Calculated properties

## Hg2AsCl (space group Pmma)
r²SCAN+rVV10 results
magnetic moment: 0.00 μB per atom

## Br₁₀OTa₂Te₄ (space group P-1)
r²SCAN+D4 results
calculated lowest direct bandgap: 1.15 eV

## CaSn₃ (space group Pm-3m)
PBEsol, Reuss's bound at 300 K results
PBEsol Reuss bulk modulus KR at 300 K: 46.8 GPa

## Bi₂O₂S (space group Cmce)
r²SCAN+rVV10 results
theoretical density: 9.11 g/cc
energy relative to competing phases: -45 meV/atom
cohesive energy of the solid: 3.89 eV/atom

## BrN₂Nb₃O₄ (space group Pmm2)
r²SCAN+rVV10 results
magnetic moment: 0.00 μB per atom

## O₂₅PTa₉ (space group I-4)
r²SCAN, of the electrons alone, at long wavelengths results
refr. index: 2.113
double refraction: 0.032

## Cd₂CuGaTe₄ (space group I-42m)
the Wannier-Mott model (on r²SCAN's masses and permittivity) results
Wannier-Mott exciton radius: 87.5 angstrom
Wannier-Mott exciton binding energy: 0.009 eV

## HNb₂Te₄ (space group R3m)
r2SCAN results
ΔEf: -0.54 eV/atom

## Br₂Cr₄Se₅ (space group C2/m)
r²SCAN+rVV10 results
maximum local magnetic moment: 2.93 μ_B
net magnetization: 0.00 T
ferromagnetic stabilization energy relative to the lowest competing magnetic order: -8.7 meV per magnetic atom

## Ca2MgWO6 (space group R3)
r2SCAN results
average volume per atom: 11.7 Å³/atom
measured: Ca2MgWO6 (P21/c): volume 11.60 Å³/atom (293 K, diffraction)

## Cu2CoRhO4 (space group C2/m)
PBEsol results
ΔEf: -0.78 eV/atom

## Cr₂CuNiO₆ (space group R3)
PBEsol, harmonic results
lowest Γ-point optical phonon frequency (PBEsol, negative if imaginary): 150 1/cm
highest Γ-point phonon frequency without LO-TO splitting (PBEsol): 613 1/cm
minimum phonon wavenumber over wave vectors that double the unit cell (DFT-PBEsol, negative when imaginary): 98 1/cm
most negative imaginary-mode wavenumber calculated with the PBEsol functional (0 if none): 0 1/cm
PBEsol highest phonon frequency ω_max: 631 1/cm
average phonon wavenumber in GGA-PBEsol: 350 1/cm